Simulation summary

## tetragonal PtNi3Al4 intermetallic in P4/mmm, #123, (001) in-plane biaxial strain of +2.4%
r2SCAN results
remark: doubtful: it includes the strain energy of another functional's geometry
strain energy Es: 7.053 meV per atom

## tetragonal strontium silver silicide (SrAg2Si2) in I4/mmm, #139, +2% (001) biaxial strain, out-of-plane dimension fixed
PBEsol results
lowest zone-center optical phonon frequency (negative if imaginary): 79.55 cm-1

## rhombohedral molybdenum thallium telluride (Mo6TlTe8) in R-3, #148
PBE results
remark: doubtful: it includes the strain energy of another functional's geometry
enthalpy of formation: -0.25 eV atom⁻¹

## orthorhombic PdCuSn8 intermetallic in C222, #21, +2.4% [100] uniaxial strain, lateral dimensions fixed
PBE results
remark: doubtful
strain energy Es: 2.730 meV per atom

## AlB3N4 in Pm, -1% uniaxial strain along [100]
rev-vdW-DF2 results
atomic volume: 7.6 Å3/atom

## monoclinic CoPd3GeSi3 in Pm, #6, (001) in-plane biaxial strain of -1%
PBEsol results
N(E) within ~0.2 eV of EF: 0.286 states/eV per atom
strain energy Es: 2.198 meV per atom
mean in-plane stress σ∥ (positive = tensile): -2.413 GPa

## tetragonal Ga3AsSb2 in I-4m2, #119, using the In3AsSb2 cell parameters
LDA results
B0: 19 GPa

## rhombohedral Cs4GaPCl12 in R-3m, #166
SevenNet-0 (machine-learned potential) results
remark: doubtful: it relaxed to a cell whose proportions differ from the given one's by over 8%
atomic volume: 34.5 Å3/atom

## La2PtZn in P4/mmm
PET-OMat-S (machine-learned potential) results
remark: without LO-TO splitting
highest Γ-point phonon frequency: 117 cm-1

## rhombohedral gadolinium thallium germanide (Gd2Tl15Ge2) in R-3m, #166
PBE+U results
enthalpy of formation: 0.10 eV atom⁻¹

## TiSn3S4Se4 in P3m1, +1.5% biaxial strain in the (0001) plane
GLLB-SC results
calculated E_gap: 0.68 eV

## orthorhombic sodium lithium zinc sulfide (Na3LiZn2S4) in Imm2, #44, uniaxially strained by +2.4% along [100]
PBEsol results
strain energy Es: 2.631 meV per atom
stress along the uniaxial loading direction (positive for tension): 1.844 GPa

## trigonal Zn2SSe in P3m1, #156, (0001) in-plane biaxial strain of +3%
PET-OMat-S (machine-learned potential) results
strain energy Es: 14.95 meV per atom
mean in-plane stress σ∥ (positive = tensile): 3.473 GPa

## tetragonal BST 50/50 in I4mm, #107, uniaxially strained by +4.5% along [100]
PBEsol results
electron effective mass m*: 0.58 m_e

## cubic mercury thiochromite in Fd-3m, #227
revTPSS results
net magnetization: 0.86 μB per atom
measured: saturation moment per atom = 0.8571 μB (2 K, SQUID magnetometry)

## tetragonal lutetium thallium telluride (LuTlTe2) in I4/mcm, #140
HSE06@PBE results
calculated E_gap: 1.32 eV